Calculated properties

Si3GeSn2 (space group P3m1) was studied in DFT (LDA) (remark: doubtful), where its near-Fermi-level density of states (DOS, window half-width ≈ 0.2 eV) equals 0.057 states/eV per atom.
A freestanding sheet of HfZrTaS6 (space group Cm) (thickness of 2 layers) was studied in PBE+D3(BJ), where its near-Fermi-level density of states (DOS, window half-width ≈ 0.2 eV) equals 0.312 states/eV per atom.
Within r2SCAN+rVV10, barium on the yttrium site (Ba_Y) in LaYO3 (space group R32) (substituted fraction x = 1/6) is found to have an energy of substitution of 4.67 eV.
Within DFT-PBE, a thin (110)-oriented layer of CuSn4 (about 8 Å thick, with indium in place of the outermost tin) (remark: doubtful) is found to have a near-Fermi-level density of states (DOS, window half-width ≈ 0.2 eV) of 0.413 states/eV per atom.
Within DFT-PBE, a freestanding sheet of CdZnCl4 is found to have a unit-cell parameter a of 3.754 Å, a b-axis lattice constant of 12.99 Å, a nearest-neighbor distance averaged over all atoms of 2.524 Å, a distance between the outermost atomic planes of 2.997 Å and an average nearest-neighbor distance around Zn (CN = 6) of 2.510 Å.
beta-cristobalite SiO2 (space group I-42d) (under +1% of biaxial strain in the (001) plane) was studied in DFT-PBE, where its unit-cell parameter a equals 5.092 Å and its length of lattice vector c equals 7.336 Å. Measurements on unstrained SiO2 (β-cristobalite, I-42d) find a = 5.07, c = 7.17 Å.
A freestanding sheet of orthorhombic GeS (thickness of 2 layers) was studied in DFT (LDA), where its VBM depth below vacuum equals 5.12 eV. When GeS (orthorhombic layered, Pnma) is measured, the ionisation energy is 5.74 eV (XPS).
Within DFT-PBE, a sheet of Hf2Se3S is found to have a CBM depth below vacuum of 5.03 eV.